crystal & space group & system & functional & remark & result & lab value \\
\hline
cubic perovskite barium stannate & - & r²SCAN-relaxed geometry & RPA & - & bulk modulus 166 GPa & bulk modulus = 178 GPa (cubic perovskite, powder, high-pressure x-ray diffraction) \\
tetragonal LaOCl & P4/nmm & - & r2SCANh & - & calculated least direct gap 5.48 eV & - \\
pyrochlore Cd$_2$O$_7$Re$_2$ & - & - & r2SCAN+D3 & - & formation energy -1.6 eV per atom & - \\
Al$_2$Mg$_3$O$_{12}$Si$_3$ garnet & - & - & HSE06+D3 & - & calculated least direct gap 7.35 eV & band gap = 8.7 eV (pyrope, 300 K, normal-incidence specular reflectance) \\
cubic SrTiO3 & Pm-3m & - & revTPSS & - & formation energy -3.2 eV per atom & formation enthalpy = -1671 kJ/mol (298 K, Kubaschewski's thermochemical tables) \\
kesterite CZTS & - & r²SCAN-relaxed geometry & HSE06 with spin-orbit coupling & - & calculated least direct gap 1.31 eV & - \\
BaGa2Ge2O8 & P21/c & - & DFT-HSE06 & - & lattice constant a 8.797 Å; lattice constant b 9.971 Å; lattice constant c 9.425 Å; cell angle β 90.41 degrees & - \\
monoclinic BaO$_{12}$Sm$_2$Ti$_4$ & Pm, No. 6 & - & r2SCANh & - & volume 12 Å³ per atom & - \\
rhombohedral K$_2$Mg(CO$_3$)$_2$ (potassium magnesium carbonate) & R$\bar{3}$m, No. 166 & - & B3LYP & - & formation energy -2.0 eV per atom & - \\
α-strontium phosphate & - & - & vdW-DF-cx & - & calculated band gap 5.7 eV & - \\
NiPS3 & C2/m & - & revPBE+D3 & D3 may have made this false & volume 17 Å³ per atom & - \\
GaNTi$_2$ MAX phase & - & - & RPBE & - & lattice constant a 3.033 Å; lattice constant c 13.455 Å & a = 3, c = 13.3 Å \\